Simulation summary

LaSc2NSe2 (space group P-3m1, No. 164) / HSE06 / min. optical phonon freq. at Γ (imag. as negative) 96.42 cm^-1
TiSnO4 (space group I-4m2, No. 119), (001) in-plane biaxial strain of +1.5% / M08-HX / calculated VBM–CBM gap 7.29 eV
cobalt carbodiimide (space group P63/mmc, No. 194) / r²SCAN (remark: without LO-TO splitting) / highest phonon wavenumber at q = 0 (without LO–TO splitting) 1990 cm^-1
Ag2SbS3 (space group Imm2, No. 44) / r²SCAN / mean atomic volume 23.8 A^3/atom
In2Ga2AlAs5 (space group I-4m2, No. 119) / PET-OMAD-S (machine-learned potential) / min. optical phonon freq. at Γ (imag. as negative) 43.85 cm^-1
Zr2RuSi2 (space group Immm), -0.5% uniaxial strain along [001] / r²SCAN / lattice constant a 3.836 Å / b lattice parameter 5.290 Å / lattice constant c 8.214 Å / calculated density 6.768 g/cm³ / average nearest-neighbor distance 2.559 Å / minimum distance from Si to its nearest neighbors 2.396 Å
K2Li2SnSe4 (space group C2/m, No. 12) / r²SCAN / mean atomic volume 24.9 A^3/atom
Mg2Zn4Se4STe (space group P1, No. 1) / r²SCAN (remark: without LO-TO splitting) / highest phonon wavenumber at q = 0 (without LO–TO splitting) 337 cm^-1
germanium (space group Cmmm, No. 65) / LDA / N(E) within ~0.4 eV of EF 0.388 states/eV per atom / maximum zone-centre phonon frequency ω_max of the modelled cell 164.4 cm^-1
Mg2Cd2S3Se (space group P3m1) / HSE06 (remark: without LO-TO splitting) / highest phonon wavenumber at q = 0 (without LO–TO splitting) 369 cm^-1
Pt2Cd (space group P-3m1, No. 164) / HSE12 / N(E) within ~0.2 eV of EF 0.372 states/eV per atom / ⟨vF⟩ 8.358 10⁵ m/s
RhCu3 (space group P-6m2, No. 187) / HSE06 / min. optical phonon freq. at Γ (imag. as negative) 72.97 cm^-1
Y2ZrZn (space group P4mm, No. 99) / HSE06 / calculated VBM–CBM gap 0.00 eV
Fe3CoMn2 (space group P4/mmm, No. 123), at 5 GPa / MEAM (force field) / mean atomic volume 11.5 A^3/atom
Ca2YS3 (space group P-3m1, No. 164), uniaxial strain ε = -3% along [0001] / LDA / mean atomic volume 20.6 A^3/atom
AuGa5Te8 (space group P-42m, No. 111) / PBEsol / min. optical phonon freq. at Γ (imag. as negative) 28.74 cm^-1 / κl,avg (300 K) 1.702 W/(m·K) / basal-plane (⊥ c) lattice thermal conductivity at T = 300 K 2.056 W/(m·K)
Cs2TlVSe4 (space group I-42m, No. 121), uniaxial strain ε = -2.25% along [110] / HSE06 / calculated VBM–CBM gap 2.55 eV
ScSb3Se6 (space group R3m, No. 160) / rVV10 / calculated Eg (direct) 0.337 eV
V2MoO8 (space group Cmm2), -2% biaxial strain in the (001) plane / r²SCAN / lattice constant a 3.569 Å / b lattice parameter 18.76 Å / calculated density 3.708 g/cm³ / average nearest-neighbor distance 1.707 Å / largest V–ligand distance in the first coordination shell 1.991 Å [measured: V2MoO8 (Cmm2): a = 3.62, b = 19.4, c = 4.13 Å (diffraction, on the paper's own axes)]
Si5CGe4 (space group I-4m2) / GFN1-xTB (tight binding) / c33 138.7 GPa / c44 53.45 GPa / νH 0.291 / empirically estimated Vickers hardness 6.959 GPa / longitudinal wave speed cL in a polycrystal 6.538 km s⁻¹ / polycrystalline transverse sound velocity 3.551 km s⁻¹
RbCs2P (space group Fm-3m, No. 225) / MACE-MPA-0 (machine-learned potential) / min. optical phonon freq. at Γ (imag. as negative) 62.56 cm^-1
calcium hexafluorosilicate (space group Fm-3m, No. 225) / LDA / calculated Eg (direct) 7.438 eV
BaHSCl (space group P63mc, No. 186) / PBEsol (remark: without LO-TO splitting) / highest phonon wavenumber at q = 0 (without LO–TO splitting) 2611 cm^-1
TaNbV3 (space group Cm, No. 8), at 9 GPa / r²SCAN (remark: without LO-TO splitting) / highest phonon wavenumber at q = 0 (without LO–TO splitting) 244 cm^-1
Ca2MgAl2Se6 (space group P1) / optPBE-vdW / effective mass of electrons 0.32 m_e
YFI2 (space group P63/mmc, No. 194), (11-20) in-plane biaxial strain of -3% / HSE06+D3 / min. optical phonon freq. at Γ (imag. as negative) 14.37 cm^-1
alpha-V2O5 (space group Pmmn), -1.5% biaxial strain in the (100) plane / PBEsol / calculated VBM–CBM gap 1.73 eV [measured: unstrained V2O5 (orthorhombic layered (Pmmn)): optical gap = 2.38 eV (optical reflectance)]
BaAuH3 (space group R3m, No. 160) / RPA@r2SCAN / heat of formation -0.32 eV per atom
wurtzite gallium phosphide (space group P63mc, No. 186), at 1 GPa / SevenNet-0 (machine-learned potential) / mean atomic volume 20.6 A^3/atom [measured: GaP (F-43m) at ambient pressure: volume = 20.24 Å³/atom (diffraction)]
Au3Ag2 (space group C2/m, No. 12), (001) in-plane biaxial strain of +1.2% / LDA / N(E) within ~0.2 eV of EF 0.258 states/eV per atom
greenockite (cadmium sulfide), uniaxial strain ε = -1.5% along [1-100] / PET-OMAD-S (machine-learned potential) (remark: without LO-TO splitting) / highest phonon wavenumber at q = 0 (without LO–TO splitting) 296 cm^-1 [measured: CdS (F-43m): highest zone-centre phonon = 246 cm⁻¹ (film, 4.1 nm, 100 K, in situ resonant Raman)]
Co3AgC (space group Pm-3m) / r²SCAN (remark: doubtful) / bulk modulus B0 191 GPa